Computed values

Compound	Symmetry	Functional	Result	experimental value
HfVTe	P4/nmm	r2SCAN+rVV10	formation enthalpy -0.45 eV atom⁻¹	-
PbThO₄	P2₁/c	HSE06+D3	formation enthalpy -2.41 eV atom⁻¹	-
ordered Ga₀.₅Al₀.₅GeTe₀.₂₅Se₀.₇₅	R3m	r2SCAN+rVV10	mean atomic volume 25.0 Å3/atom	-
MgWO4	Cmcm	r2SCAN+U	mean atomic volume 13.2 Å3/atom	MgWO4 (P2/c): volume = 11.00 Å³/atom (diffraction)
KNbN₂	P4₁2₁2	r2SCAN	mean atomic volume 18.6 Å3/atom	-
CdGa₂SiAs₄	I4̄2m	r2SCAN	E_b (hydrogenic donor) 4.2 meV; effective Bohr radius of a hydrogenic donor 121.0 Å; ε_static (point-charge screening) 14.2	-
Ti₇Ta₅Pd₁₆(110) surface	P4/mmm	learned potential, on a structure that it relaxed and DFT didn't	H adsorption energy from a machine-learned potential (geometry optimized with that potential, not DFT) -1.11 eV	-
C54-titanium disilicide	-	r2SCAN	average energy of a set of vacancies 2.47 eV	-